Calculated properties

MnCuAs (space group Pmm2, orthorhombic) by MACE-MPA-0 (machine-learned potential) -> volume 14.7 Å³/atom
Li2SrSiO4 (space group P3_121, trigonal), 10 GPa by PBEsol -> volume 10.3 Å³/atom
CoAg3 (space group Pmm2, orthorhombic), ε_[100] = +3%, uniaxial by PW91 -> net moment 0.42 μB/atom
GaB2N2P (space group P3m1, trigonal) by PBEsol -> volume 9.7 Å³/atom
GeSi5N8 (space group Pm), -1% uniaxial strain along [010] by PBEsol -> hole mass (harmonic mean over directions) 1.117 m_e, energy relative to the unstrained cell 1.654 meV/atom, uniaxial stress, positive in tension -4.805 GPa
CoFe (space group P-6m2) by PBE (remark: doubtful) -> density of states within about 0.2 eV of the Fermi level 1.852 states/eV per atom, mean Fermi velocity 2.418 10⁵ m/s
GeBiSbS4 (space group I-4m2, tetragonal) by PBE (remark: without LO-TO splitting) -> top optical phonon 207 cm-1
A15 Mo3Al (space group Pm-3n) by r²SCAN -> density of states at the Fermi level 0.412 states/eV per atom
Y2OSe2 (space group Pnma, orthorhombic) by PBEsol -> mean electron mass 0.42 m_e
CuCr2S4 (space group Fd-3m), at 1.5 GPa by PBEsol -> volume 16.1 Å³/atom; vs lab value: CuCr2S4 (Fd-3m) at ambient pressure: volume 16.86 Å³/atom (diffraction)
Ag2PdP2O7 (space group C2/c, monoclinic) by PBE -> shortest distance from O to its first shell of neighbours 1.512 Å, longest distance from O to its first shell of neighbours 1.625 Å
InS (space group C2/m, monoclinic), (001) plane strained biaxially by -0.5% by r²SCAN+rVV10 -> hole mass (harmonic mean over directions) 0.394 m_e, energy relative to the unstrained cell 0.282 meV/atom, mean in-plane stress, positive in tension -0.386 GPa
SiO2 (space group I4_1/amd, tetragonal) by PBE -> volume 8.8 Å³/atom; vs lab value: SiO2 (P3221): volume 12.56 Å³/atom (298 K, diffraction)
ordered In0.75Ga0.25P (space group Pmm2, orthorhombic), (001) plane strained biaxially by -1.5% by r²SCAN -> mean electron mass 0.10 m_e
Hg2PF (space group R3m, rhombohedral), 6 GPa by r²SCAN+rVV10 -> density of states within about 0.2 eV of the Fermi level 0.124 states/eV per atom
CoCu (space group P63/mmc), +0.5% biaxial strain in the (0001) plane by MACE-MPA-0 (machine-learned potential) -> energy relative to the unstrained cell 0.748 meV/atom, mean in-plane stress, positive in tension 2.067 GPa
Ca2TeO5 (space group C2/c, monoclinic) by PBE (remark: doubtful: it includes the strain energy of another functional's geometry) -> energy of formation -1.96 eV/atom
GeSi3O8 (space group C2), -0.8% biaxial strain in the (001) plane by r²SCAN -> computed smallest direct gap 5.558 eV
PdAuSn8 (space group C222, orthorhombic), (001) plane strained biaxially by -1% by PBEsol (remark: doubtful) -> energy relative to the unstrained cell 1.925 meV/atom
ordered In1.5Al0.5O3 (space group R3, rhombohedral) by SevenNet-0 (machine-learned potential) (remark: without LO-TO splitting) -> top optical phonon 597 cm-1
cubic BaZrO3 (space group Pm-3m, cubic) by r²SCAN -> volume 14.9 Å³/atom; vs lab value: volume 14.73 Å³/atom (diffraction)
HfTaSi4 (space group F222, orthorhombic) by PBE -> lattice constant a 4.939 Å, lattice constant b 8.491 Å, lattice constant c 8.789 Å, density 8.502 g/cm³, mean distance to the nearest neighbour 2.595 Å, shortest distance from Si to its first shell of neighbours 2.568 Å
rock-salt SiC (space group Fm-3m) by r²SCAN (remark: doubtful: it includes the strain energy of another functional's geometry) -> energy relative to the zinc blende structure 854.9 meV/atom
NbAs (space group I4_1md, tetragonal) by PBEsol -> volume 17.2 Å³/atom; vs lab value: volume 17.39 Å³/atom (diffraction)